{"compound": "orthorhombic GaSi3P", "space_group": "Pmn21, No. 31", "method": "DFT-r2SCAN", "electronic permittivity by r2SCAN": 11.12}
{"compound": "Sr2PbWO6", "space_group": "P21/c", "method": "DFT-r2SCAN", "electronic permittivity by r2SCAN": 5.29}
{"compound": "orthorhombic ordered Rb0.5Li0.5I0.5Br0.5", "space_group": "Cmcm, No. 63", "method": "DFT-r2SCAN", "electronic permittivity by r2SCAN": 2.80}
{"compound": "defect chalcopyrite HgGa2S4", "method": "DFT-r2SCAN", "electronic permittivity by r2SCAN": 6.07}
{"compound": "orthorhombic ZnZrNI3", "space_group": "Pmmn, No. 59", "method": "DFT-r2SCAN", "electronic permittivity by r2SCAN": 5.03}
{"compound": "rhombohedral perovskite LaAlO3", "method": "DFT-r2SCAN", "electronic permittivity by r2SCAN": 4.40, "experiment": "electronic permittivity 4.51 (perovskite, single crystal, FTIR reflectivity with factorized TO-LO fit)"}
{"compound": "tetragonal Cu4TiTe4", "space_group": "I-42m, No. 121", "method": "DFT-r2SCAN", "electronic permittivity by r2SCAN": 11.87}
{"compound": "LuCuS2", "space_group": "P21/c", "method": "DFT-r2SCAN", "electronic permittivity by r2SCAN": 8.58}
{"compound": "rhombohedral Cs3AuO", "space_group": "R3c, No. 161", "method": "DFT-r2SCAN", "electronic permittivity by r2SCAN": 4.15}
{"compound": "RaPbW2O8", "space_group": "I-4", "method": "DFT-r2SCAN", "electronic permittivity by r2SCAN": 3.84}
{"compound": "defect chalcopyrite ZnIn2Se4", "method": "DFT-r2SCAN", "electronic permittivity by r2SCAN": 6.88, "experiment": "ZnIn2Se4 (I-4): electronic permittivity 6.84 (film, nanostructure, transmittance and reflectance)"}
{"compound": "tetragonal RbAg2PO4", "space_group": "I-42m, No. 121", "method": "DFT-r2SCAN", "electronic permittivity by r2SCAN": 3.36}
{"compound": "CaGa2I4", "space_group": "Cmmm", "method": "DFT-r2SCAN", "electronic permittivity by r2SCAN": 6.07}
{"compound": "rhombohedral BaMg(CO3)2", "space_group": "R-3, No. 148", "method": "DFT-r2SCAN", "electronic permittivity by r2SCAN": 2.69}
{"compound": "orthorhombic TlZnMoO4(OH)", "space_group": "Pnma, No. 62", "method": "DFT-r2SCAN", "electronic permittivity by r2SCAN": 4.15}
{"compound": "orthorhombic LiSrAs", "space_group": "Pnma, No. 62", "method": "DFT-r2SCAN", "electronic permittivity by r2SCAN": 7.71}
{"compound": "tetragonal CdIn2SiP4", "space_group": "I-42m, No. 121", "method": "DFT-r2SCAN", "electronic permittivity by r2SCAN": 9.62}
{"compound": "rhombohedral ZnZrO3", "space_group": "R3c, No. 161", "method": "DFT-r2SCAN", "electronic permittivity by r2SCAN": 4.58}
{"compound": "orthorhombic La2NI2Cl", "space_group": "Ibam, No. 72", "method": "DFT-r2SCAN", "electronic permittivity by r2SCAN": 4.74}
{"compound": "hexagonal CsSrBiO3", "space_group": "P63mc, No. 186", "method": "DFT-r2SCAN", "electronic permittivity by r2SCAN": 3.66}
{"compound": "cubic Ba2BiScO6", "space_group": "Fm-3m, No. 225", "method": "DFT-r2SCAN", "electronic permittivity by r2SCAN": 4.62}
{"compound": "cubic NaZrMnH6", "space_group": "F-43m, No. 216", "method": "DFT-r2SCAN", "electronic permittivity by r2SCAN": 8.83}
{"compound": "orthorhombic YAlO3", "space_group": "Pnma, No. 62", "method": "DFT-r2SCAN", "electronic permittivity by r2SCAN": 3.84, "experiment": "electronic permittivity 3.7 (orthorhombic distorted perovskite (Pbnm), single crystal, along c, 300 K, spectroscopic ellipsometry)"}
{"compound": "Rb2CaH4", "space_group": "I4/mmm", "method": "DFT-r2SCAN", "electronic permittivity by r2SCAN": 2.81}